Calculations on MnFe₂CoNi₈ (Pmm2, No. 25) (biaxially strained by +1.6% in the (010) plane) with DFT (PBEsol) yield a net moment of 1.3 μB/atom.
With PW91, we obtain for ordered FeSe₀.₅Te₀.₅ (P3m1, No. 156) a net moment of 0.0 μB/atom.
Calculations on Rb₂CuNi₃F₁₂ (R3̄m, No. 166) with PBE+U yield a net moment of 0.2 μB/atom.
With TPSS, we obtain for ZrRu₆Si₆ (P6/mmm, No. 191) (remark: doubtful) a net moment of 0.1 μB/atom.
With DFT (PBE), we obtain for GdScTe₂ (R3̄m, No. 166) (ε = +1.6% along [11̄00], all other strain components zero) a net moment of 1.7 μB/atom.
As measured, Mn3SnC (cubic antiperovskite, Pm-3m) has a saturation moment per atom of 0.234 μB (powder, 5 K, SQUID magnetization). Calculations on Mn₃SnC (P4̄m2, No. 115) with LAK yield a net moment of 0.0 μB/atom.
With HSE06 hybrid DFT, we obtain for AuCrS₂ (R3̄m, No. 166) (remark: not the ground state) a net moment of 0.8 μB/atom.
Calculations on V4SeTe7 (P3m1) with rev-vdW-DF2 yield a net moment of 0.3 μB/atom.
With DFT (PBEsol), we obtain for GdScO3 (Pnma) (+0.8% uniaxial strain along [010]) a net moment of 1.4 μB/atom.
With DFT-LDA, we obtain for Rb₄MoS₄ (P4̄3m, No. 215) a net moment of 0.2 μB/atom.
With r2SCAN meta-GGA, we obtain for CoCu₂ (P3̄m1, No. 164) a net moment of 0.6 μB/atom.
Calculations on colquiriite-type LiCaFeF₆ with r2SCAN meta-GGA yield a net moment of 0.6 μB/atom.
With DFT (PBE), we obtain for CdMnTi₂O₆ (R3, No. 146) (+1.5% biaxial strain parallel to (0001), zero out-of-plane strain) a net moment of 0.5 μB/atom.
Calculations on MnCoPd₃Ni₃ (P4̄m2, No. 115) (biaxially strained by +3% in the (100) plane) with DFT (PBEsol) yield a net moment of 1.1 μB/atom.
Experiment gives Co2FeAl (L2_1 Heusler, partly disordered, Fm-3m) a saturation moment per atom of 1.323 μB (SQUID magnetometry). Calculations on Co₂FeAl (Cmmm, No. 65) with DFT (PBEsol) yield a net moment of 1.2 μB/atom.
With RPBE, we obtain for WVO₄ (P2/m, No. 10) a net moment of 0.0 μB/atom.
With r2SCAN+D3(BJ), we obtain for MnC₂O₆ (P2₁/c, No. 14) (+2.4% biaxial strain parallel to (001), zero out-of-plane strain) a net moment of 0.3 μB/atom.
Calculations on IrCo2 (P3m1) (-1% uniaxial strain along [1-100]) with DFT (PBE) yield a net moment of 0.0 μB/atom.
With LAK, we obtain for VWN₂ (R3̄m, No. 166) (in the TiWN₂ lattice) a net moment of 0.4 μB/atom.
With DFT (PBEsol), we obtain for CoCu (P2/m, No. 10) a net moment of 0.8 μB/atom.
Calculations on CoNi₇Al₈ (Pmmm, No. 47) (biaxially strained by +0.5% in the (001) plane) with DFT (PBEsol) yield a net moment of 0.0 μB/atom.
In the lab, SrRuO3 (orthorhombic perovskite, Pnma) shows a saturation moment per atom of 0.28 μB. Calculations on cubic perovskite monostrontium ruthenate with TPSS (remark: not the ground state) yield a net moment of 0.4 μB/atom.
Calculations on MnFe₂ (P3̄m1, No. 164) (biaxially strained by +1.5% in the (0001) plane) with revTPSS yield a net moment of 1.8 μB/atom.
Calculations on WFe2Al (Fm-3m) with DFT (PBEsol) (remark: not the ground state) yield a net moment of 0.2 μB/atom.